First-principles data

| Formula | Space group | System | Functional | Remark | Result | experimental value |
|---|---|---|---|---|---|---|
| Si3C2Ge | P3m1 | - | r²SCAN | - | formation energy from the elements 0.08 eV/atom | - |
| Al2LuScO6 | P-3m1 | external pressure of 5 GPa | GGA-PBEsol | - | mean atomic volume 10.5 Å3/atom | - |
| CuAu-I ordered InGaAs2 | P-4m2 | - | GGA-PBE | - | mean atomic volume 26.6 Å3/atom | - |
| Nb4TaN5 | P-6m2 | (11-20)-plane biaxial strain: -1.2% | r²SCAN | - | strain perpendicular to the (11-20) plane 0.747 % | - |
| In4SeS3 | P1 | (001)-plane biaxial strain: -0.75% | r2SCAN+D4 | - | conduction-band effective mass 0.30 mₑ | - |
| TiZrSn2O6 | P4mm | - | GGA-PBEsol | - | directional harmonic mean hole mass ⟨1/mh*⟩⁻¹ 0.473 mₑ; energy relative to the P4/mmm phase -109.6 meV per atom | - |
| La3Ti2N3O4 | I-4m2 | - | GGA-PBE | - | a 3.946 Å; lattice constant c 20.78 Å; D_calc 6.346 g cm⁻³; mean NN distance 2.156 Å | - |
| YNiO3 | R-3c | - | MACE-MPA-0 (machine-learned potential) | - | mean atomic volume 11.0 Å3/atom | - |
| PbGeSi2O8 | P3 | - | GGA-PBE | - | formation energy from the elements -1.89 eV/atom | - |
| TlGaSSe | - | sheet | PBE+D3(BJ) | doubtful | valence band maximum below the vacuum level 5.10 eV | - |
| YScO3 | P63/mmc | external pressure of 9 GPa | GGA-PBE | doubtful | conduction-band effective mass 0.69 mₑ | - |
| MnKNaF4 | I4mm | - | GGA-PBEsol | - | directional harmonic mean hole mass ⟨1/mh*⟩⁻¹ 1.154 mₑ; maximum site-projected spin moment 4.439 Bohr magnetons | - |
| MnP-type nickel monosilicide | Pnma | external pressure of 15 GPa | GGA-PBEsol | - | theoretical band gap 0.00 eV | NiSi (Pnma) at ambient pressure: band gap 0 eV (metallic, no gap) |
| Ge4SSe2Te | Pmm2 | - | WC | - | density of states within about 0.2 eV of the Fermi energy 0.009 states/eV per atom | - |
| thallium iodide | Fm-3m | - | PET-MAD-S 1.6 (machine-learned potential) | - | mean atomic volume 43.6 Å3/atom | TlI (Pm-3m): volume 36.99 Å³/atom (diffraction) |
| Al2B2N3As | Pmm2 | at 4 GPa | mBJ | doubtful | directional harmonic mean hole mass ⟨1/mh*⟩⁻¹ 1.464 mₑ | - |
| GaIn4AlTe3Se3 | - | atomically thin sheet | r²SCAN | - | theoretical band gap 1.93 eV | - |
| PbCd3Te4 | Amm2 | - | AM05 | - | lowest q = 0 optical phonon frequency ν_opt (minus sign if imaginary) 10.92 cm^-1 | - |
| BiSbSeTe2 | - | sheet, +3.2% uniaxial strain in its plane, at right angles to a shortest lattice vector, other dimensions held | MACE-MPA-0 (machine-learned potential) | - | lowest q = 0 optical phonon frequency ν_opt (minus sign if imaginary) 37.47 cm^-1 | - |
| AlGa2In2As5 | R3m | +2% strain applied along the [1-100] axis | PET-MAD-S 1.6 (machine-learned potential) | - | strain energy 2.693 meV per atom; uniaxial normal stress (compression negative) 1.722 GPa | - |
| SnTi2Sr3O9 | P4/mmm | -1.6% strain applied along the [001] axis | GGA-PBEsol | - | avg. transverse strain εT 0.379 % | - |
| Ni4Pd4PtFe3 | Pmm2 | +0.75% shear, axes [100] and [010] | AM05 | - | net spin moment 1.13 μB per atom | - |
| lanthanum cobaltite | Imma | (010)-plane biaxial strain: -1.5% | r²SCAN | - | theoretical band gap 0.00 eV | unstrained LaCoO3 (R-3c): band gap 0.3 eV |
| tungsten digermanide | I4/mmm | - | GGA-PBEsol | - | D_calc 12.20 g cm⁻³; mean NN distance 2.677 Å; a 3.306 Å; lattice constant c 8.195 Å; mean W-site bond distance (CN = 10) 2.706 Å | density 12.1 g/cm³ (MoSi2 type, X-ray density, Ge-rich limit of homogeneity range, X-ray powder diffraction), a = 3.32, c = 8.192 Å (powder, diffraction) |